Crystal, Symmetry, Theory, Result, measured
hexagonal CaPd2Cu3, P6/mmm, r²SCAN, elastic tensor component C11 167 GPa; elastic tensor component C12 79.7 GPa; elastic tensor component C13 81.5 GPa; elastic tensor component C33 234 GPa; elastic tensor component C44 50.7 GPa, -
orthorhombic Zr2CuGe4, Cmcm, r²SCAN, CIE 1976 lightness 79; a* coordinate in CIELAB color space 0.00; colour coordinate b* 4; C* (CIELAB color) 4, -
monoclinic BaPdAuSb2, P2_1/m, r²SCAN+rVV10, 5p orbital population per Ba atom (occupied states) 6.0; occupied Ba 5p band center relative to the Fermi level -13.55 eV; 4d orbital population per Pd atom (occupied states) 9.4; occupied Pd 4d band center relative to the Fermi level -3.39 eV; 5d orbital population per Au atom (occupied states) 9.7; occupied Au 5d band center relative to the Fermi level -4.65 eV, -
orthorhombic Mg2Rh3Si, Cmmm, r²SCAN, main component Vzz of the EFG tensor at Si -0.59 ×10²¹ V/m²; Si-site field-gradient asymmetry parameter 0.52, -
hexagonal CeIrAlH2, P6_3/mmc, r²SCAN, main component Vzz of the EFG tensor at Al 7.08 ×10²¹ V/m²; Al-site field-gradient asymmetry parameter 0.01; magnitude of the Al quadrupole coupling constant 25.1 MHz; Al NQR frequency ν_NQR (highest line) 7.53 MHz; main component Vzz of the EFG tensor at H 1.03 ×10²¹ V/m²; H-site field-gradient asymmetry parameter 0.00, -
cubic ytterbium(II) oxide, Fm-3m, r²SCAN, ⟨q_Bader⟩(Yb) 1.52 e; ⟨q_Bader⟩(O) -1.52 e, -
cubic ScRhGa3, Pm-3m, r²SCAN, DOS(EF) 0.40 per eV per atom, -
orthorhombic Ce2Ir3Si5, Ibam, r²SCAN, highest spin moment in any atom-centred sphere 0.65 Bohr magnetons; energy difference E_non-AM − EAM between the most stable non-altermagnetic and altermagnetic orders -4.6 meV per magnetic atom, -
tetragonal dicesium neptunate, I4/mmm, r²SCAN+U, formation energy from the elements -2.65 eV per atom, formation enthalpy -2.6475 eV/atom (298.15 K)
KTl2LaBr6, P21/c, r²SCAN+rVV10, volume 36.0 A^3/atom, -
Zr2NiPt, Amm2, r²SCAN, volume 18.0 A^3/atom, -
Ba3Au3Sn, C2/m, r²SCAN, main component Vzz of the EFG tensor at Sn 12.5 ×10²¹ V/m²; Sn-site field-gradient asymmetry parameter 0.95, -
tetragonal Pt2CuB2, I4/mmm, r²SCAN, elastic shear modulus 75.2 GPa; tensile modulus 202 GPa; Poisson ratio (ν) 0.34; ρ_calc 13.7 g cm⁻³; bulk modulus B 210 GPa; universal elastic anisotropy index 0.19, -
triclinic BaSr3Co4O12, P1, r²SCAN+U, elastic tensor component C11 244 GPa; elastic tensor component C12 21.6 GPa; elastic tensor component C13 40.7 GPa; elastic tensor component C22 157 GPa; elastic tensor component C23 58.6 GPa; elastic tensor component C33 157 GPa, -
LiPd6Si4, P-6m2, r²SCAN, real part of the dielectric function at 633 nm 0.54; dielectric loss factor ε″ at 633 nm wavelength 15, -
h-BN-type magnesium monoxide, -, HSE, computed minimum direct band gap 5.05 eV; computed band gap with SOC 5.05 eV, "MgO (Fm-3m): band gap 7.8 eV; MgO (rocksalt, Fm-3m): band gap 7.77 eV (300 K)"